r²SCAN+rVV10 run on Bi2IrVTe6 (R-3m, No. 166) finished: ρ = 8.27 g/cm³, decomposition energy ΔEd (compound minus competing phases) = 79 meV per atom, cohesive energy Ec = 3.55 eV/atom, Fermi-level density of states = 0.32 per eV per atom
r²SCAN+rVV10 run on MoH2F8 (P1) finished: mean atomic volume = 12 A^3/atom
r²SCAN+rVV10 run on Y2NiSnSe6 (P1, No. 1) (remark: the magnetic order is undecided) finished: total magnetic moment per atom = 0.0 Bohr magnetons per atom
r2SCAN run on Ni7IrTa4Te8 (Cm, No. 8) finished: mean atomic volume = 21 A^3/atom
r²SCAN+rVV10 run on TiP3N6 (C2/c, No. 15) finished: decomposition energy ΔEd (compound minus competing phases) = 32 meV per atom, cohesive energy Ec = 5.20 eV/atom, Fermi-level density of states = 0.10 per eV per atom
r2SCAN run on Ti4CrMnInAl (R3m, No. 160), (10-17) face finished: surface energy γ = 1.9 J/m2
r2SCAN run on scheelite-type calcium molybdenum oxide finished: total magnetic moment per atom = 0.0 Bohr magnetons per atom
r2SCAN run on V33Cr3B16As6 (I4, No. 79) finished: elastic shear modulus = 187.3 GPa, Young's modulus of elasticity = 448 GPa
r2SCAN run on CoNi2B3 (Cmcm, No. 63) finished: elastic shear modulus = 136 GPa, Young's modulus of elasticity = 353 GPa
r2SCAN run on Cu2MgIn2S5 (Cm, No. 8) finished: ρ = 4.18 g/cm³, decomposition energy ΔEd (compound minus competing phases) = 23 meV per atom, cohesive energy Ec = 3.73 eV/atom
r²SCAN+D4 run on Ag2Bi4Se7 (P-3m1, No. 164) finished: ρ = 7.31 g/cm³, Fermi-level density of states = 0.116 per eV per atom
r2SCAN run on full-Heusler Fe2TaAl finished: ρ = 10.52 g/cm³, decomposition energy ΔEd (compound minus competing phases) = -36 meV per atom, cohesive energy Ec = 5.51 eV/atom
the learned potential PET-MAD, at its own relaxed structure and not DFT's run on YSeF (Pnma) finished: equilibrium volume predicted by a machine-learned interatomic potential = 21.54 A^3/atom, MLIP formation energy (MLIP-relaxed structures) = -3.237 eV/atom, energy relative to competing phases from a machine-learning potential at its own optimized geometries = -6 meV per atom; vs experiment: volume 21.28 Å³/atom (diffraction)
HSE06 run on BiOsO4 (C2/c, No. 15) finished: HSE06 mean altermagnetic band splitting = 0.105 eV
r²SCAN+rVV10 run on UReO6 (P21/c) finished: ΔHf = -2.4 eV/atom
Boltzmann equation in r²SCAN run on V3Mn2Fe (P-3m1, No. 164), temperature: 300 (remark: without scattering by electrons or spins; metallic, and in good metals electrons carry most of the heat; the lattice part leaves out scattering by electrons, so may be too high) finished: directionally averaged lattice thermal conductivity κL at room temperature from the r2SCAN phonon BTE = 72.93 W/m-K, lattice thermal conductivity along the least conductive direction at room temperature (BTE, r2SCAN) = 71.89 W/m-K, κL,max/κL,min at room temperature (r2SCAN, BTE) = 1.04
r2SCAN run on BaCo2NbN3 (I4/mmm, No. 139) (remark: the magnetic order is undecided) finished: largest atom-resolved magnetic moment = 1.94 μB, magnetisation μ0M = 0.41 T, magnitude of the spin polarisation of the Fermi-level density of states = 29 %, energetic preference for ferromagnetism over the lowest-lying alternative ordering = 0.0 meV per magnetic atom
r2SCAN run on trigonal V6C5 finished: bulk modulus B = 251 GPa
r2SCAN run on Si6B7P7H36 (P2, No. 3) finished: ΔHf = -0.1 eV/atom
r2SCAN run on In3C2F (P1) finished: ΔHf = -0.6 eV/atom
HSE06 run on Ba2GeTe2Se2 (P21/m, No. 11) finished: calculated Eg (direct) = 1.57 eV
r2SCAN run on ordered W0.5Mo1.5N3 (P-31m, No. 162) finished: mean atomic volume = 11 A^3/atom
r2SCAN run on Mn2GaGe (I4/mmm, No. 139), (100) face finished: E_vac − EF = 4.3 eV
r2SCAN run on ScInN (Pmmn, No. 59) finished: ΔHf = -1.4 eV/atom